Computed values

Task: estimate the r2SCAN meta-GGA result for Ni (no spin).
Answer: average volume per atom 10.4 Å³ per atom
Experimentally, Ni (Fm-3m) has a volume of 10.94 Å³/atom (293 K, diffraction).